[DFT (r2SCAN)] TiCrHfN3 [Imm2]: net magnetic moment = 0.35 μB per atom
[DFT (r2SCAN)] CoTi [Pm-3m] (remark: doubtful): net magnetic moment = 0.43 μB per atom
[GFN1-xTB (tight binding)] GeSi5 [Imm2], at 6 GPa: volume = 21.1 Å³ per atom
[DFT-PBEsol] beta-ZnPd [P4/mmm], uniaxial strain ε = +1% along [100]: volume = 13.8 Å³ per atom [measured: unstrained ZnPd (P4/mmm): volume = 14.06 Å³/atom (diffraction)]
[DFT-PBEsol] PdPtTe4 [C2/m]: shortest distance from Pd to its first shell of neighbours = 2.694 Å, longest distance from Pd to its first shell of neighbours = 2.707 Å
[hybrid DFT (HSE06)] Ruddlesden–Popper FeSr2O3F, under biaxial strain of +0.5% in the (001) plane: largest spin moment on one atom = 4.172 μB
[PET-MAD-S 1.6 (machine-learned potential)] BN [P-6m2] (remark: doubtful: it includes the strain energy of another functional's geometry): energy relative to the P63/mmc structure = -6.51 meV/atom
[CHGNet 0.3.0 (machine-learned potential)] NiCo2S4 [Fd-3m], +0.75% biaxial strain in the (001) plane: energy relative to the unstrained cell = 0.302 meV/atom, mean in-plane stress, positive in tension = 0.436 GPa
[revPBE] CsCl-type AlNi, under biaxial strain of -0.75% in the (001) plane: volume = 12.3 Å³ per atom [measured: unstrained AlNi (Pm-3m): volume = 11.96 Å³/atom (diffraction)]
[DFT (r2SCAN)] ZrFe2PbO6 [R3]: largest spin moment on one atom = 3.990 μB
[DFT-PBE] Mg6CdS7 [R-3m]: volume = 18.3 Å³ per atom
[PET-OMAD-S (machine-learned potential)] nickeline (NiAs) (remark: without LO-TO splitting): highest zone-center phonon frequency = 295 cm⁻¹
[DFT-PBE] C3Si5 [Cm], pressure: 8 GPa: density of states within about 0.2 eV of the Fermi level = 0.299 states/eV per atom
[SCAN] La2ScV [Pmm2]: density of states within about 0.2 eV of the Fermi level = 0.970 states/eV per atom, mean Fermi velocity = 3.004 10⁵ m/s, spin polarisation near the Fermi level = -22.90 %, largest spin moment on one atom = 2.515 μB
[DFT-PBEsol] ZrMgLi2O4 [I-4m2] (remark: without LO-TO splitting): highest zone-center phonon frequency = 539 cm⁻¹
[revPBE] Ta2Zr2Si3Ge [Pm]: density of states within about 0.2 eV of the Fermi level = 0.449 states/eV per atom
[DFT-PBEsol] LiBiPCl [Pmn21]: formation energy = -0.81 eV per atom
[DFT-PBEsol] InB2N2P [Cm]: calculated band gap = 0.71 eV
[PET-OMAD-S+D3(BJ) (machine-learned potential)] W4Se5Te3 [Cm], -0.8% biaxial strain in the (100) plane: volume = 20.2 Å³ per atom
[DFT (LDA)] FeLaO3 [R-3c], pressure: 3 GPa: net magnetic moment = 0.62 μB per atom [measured: FeLaO3 (orthorhombic perovskite, Pnma) at ambient pressure: saturation moment per atom = 0.0088 μB (single crystal, in a saturating field, weak ferromagnetic moment of canted antiferromagnet, bulk)]
[PET-OMat-S (machine-learned potential)] Sn2AlLiP4 [I-4]: lowest optical phonon at the zone centre (negative if imaginary) = 86.84 cm⁻¹
[EAM (force field)] NiPtFe2 [Pmm2], under biaxial strain of -0.5% in the (010) plane: volume = 11.6 Å³ per atom
[DFT (LDA)] MnAs [P6_3/mmc]: density of states within about 0.2 eV of the Fermi level = 0.959 states/eV per atom, mean Fermi velocity = 3.103 10⁵ m/s, spin polarisation near the Fermi level = -34.61 %, largest spin moment on one atom = 1.897 μB [measured: ordered moment = 3.4 μB (NiAs type, for Mn)]
[DFT-PBE] TaC [P6_3mc]: volume = 14.1 Å³ per atom [measured: TaC (Fm-3m): volume = 11.04 Å³/atom (diffraction)]